Q: What does r2SCAN give for CsCl-type PrZn?
A: The theoretical density is 6.77 g/cm^3, the decomposition energy (negative if stable) is -20 meV per atom and the electronic DOS g(E_F) is 1.01 per eV per atom.

Task: estimate the r2SCAN result for LiSc2BCl2 (#164).
Answer: G-modulus 38.6 GPa and Young's modulus (Y) 94 GPa

Task: estimate the r2SCAN result for Li12LaMg16 (#217).
Answer: ΔH_f 0.01 eV atom⁻¹

Task: estimate the r2SCAN+U+rVV10 result for Mn(HCO3)2 (#14).
Answer: calculated band gap 4.49 eV

Q: What does PBE give for ZrVW8 (#85)?
A: The theoretical density is 16.42 g/cm^3, the decomposition energy (negative if stable) is 89 meV per atom, the cohesive energy E_c is 7.86 eV atom⁻¹ and the electronic DOS g(E_F) is 0.47 per eV per atom.

Q: What does r2SCAN give for Cu4Mn7O16 (#6)?
A: The highest magnetic moment on any atom is 3.24 μB, the magnetization is 0.00 T and the lowest energy among non-FM spin configurations, referenced to FM is -9 meV per magnetic atom.

Task: estimate the r2SCAN+D4 result for SbAs3TeS5 (P21).
Answer: theoretical density 3.97 g/cm^3

Task: estimate the PBE result for CsCl (#139).
Answer: volume per atom 68.1 A^3/atom
Experiment gives CsCl (Pm-3m) a volume of 35.04 Å³/atom (diffraction).

Task: estimate the HSE06 result for BaYO(BO3) (#174).
Answer: calculated band gap 5.54 eV

Task: estimate the r2SCAN+U result for BaYb2NiO5 (#71).
Answer: theoretical density 8.66 g/cm^3 and decomposition energy (negative if stable) 21 meV per atom

Task: estimate the HSE06 result for Ca3Ga2As4 (C2/c).
Answer: calculated band gap 1.23 eV

Q: What does r2SCAN+rVV10 give for Mn2O3 (C2/c)?
A: The total magnetic moment per atom is 0.00 μB per atom.

Q: What does HSE06 give for NaMgAlI6 (#2)?
A: The calculated minimum direct band gap is 3.87 eV.

Q: What does r2SCAN+U give for CdFeMo2O8 (I-4)?
A: The total magnetic moment per atom is 0.00 μB per atom.

Task: estimate the HSE06 result for 4H-SrMnO3.
Answer: highest magnetic moment on any atom 2.53 μB, magnetization 0.00 T and lowest energy among non-FM spin configurations, referenced to FM -78 meV per magnetic atom
Experimentally, SrMnO3 (cubic, Pm-3m) has an ordered moment of 2.6 μB (for Mn, 77 K).

Task: estimate the r2SCAN0 result for B1 KBr.
Answer: volume per atom 35.9 A^3/atom
As measured, it has a volume of 35.94 Å³/atom (diffraction).